First-principles data

Crystal	Symmetry	System	Theory	V/N [Å3/atom]	expt.
aluminium orthophosphate	I-42m	-	rev-vdW-DF2	12.1	AlPO4 (P3121): volume = 12.89 Å³/atom (diffraction)
Hf<sub>2</sub>ZrS<sub>6</sub>	C2/m	+3% biaxial strain in the (001) plane	PET-OMat-S+D3(BJ) (machine-learned potential)	22.6	-
ZrTiSe<sub>4</sub>	P2/m	+1.2% biaxial strain in the (100) plane	r2SCAN+D3(BJ)	24.1	unstrained ZrTiSe4 (P2/m): volume = 23.13 Å³/atom (diffraction)
Ge<sub>6</sub>SSe<sub>2</sub>Te<sub>3</sub>	C2	+0.5% biaxial strain in the (001) plane	GGA-PBE	25.6	-
InGeSbTe4	I-4m2	-	DFT-LDA	29.5	-
Pb2HfSnO6	P4mm	-	MACE-MPA-0 (machine-learned potential)	14.4	-
scandium orthoniobate	P-4m2	at 9 GPa	GGA-PBEsol	10.0	-
CoNi<sub>3</sub>Si<sub>8</sub>	Cmmm	-	GGA-PBE	13.2	-
SnSi4CGe4	R3m	at 9 GPa	LAK	19.4	-
SnGe<sub>4</sub>	R3m	-1.2% biaxial strain in the (010) plane	MACE-MPA-0 (machine-learned potential)	25.2	-
Gd2SiMoO8	I-4	-1.5% biaxial strain in the (001) plane	GGA-PBEsol	11.6	-
In2AsSb	P3m1	-3% uniaxial strain along [0001]	PET-OMat-S (machine-learned potential)	32.6	-
InC	P63mc	-	r²SCAN	16.9	-
Be<sub>4</sub>I<sub>5</sub>Br<sub>3</sub>	P1	-	r2SCAN+D3(BJ)	32.0	-
InAlO<sub>3</sub>	R3	-1.5% biaxial strain in the (0001) plane	MACE-MPA-0 (machine-learned potential)	11.3	-
SnMoSe<sub>3</sub>Te	P3m1	-	vdW-DF-cx	24.1	-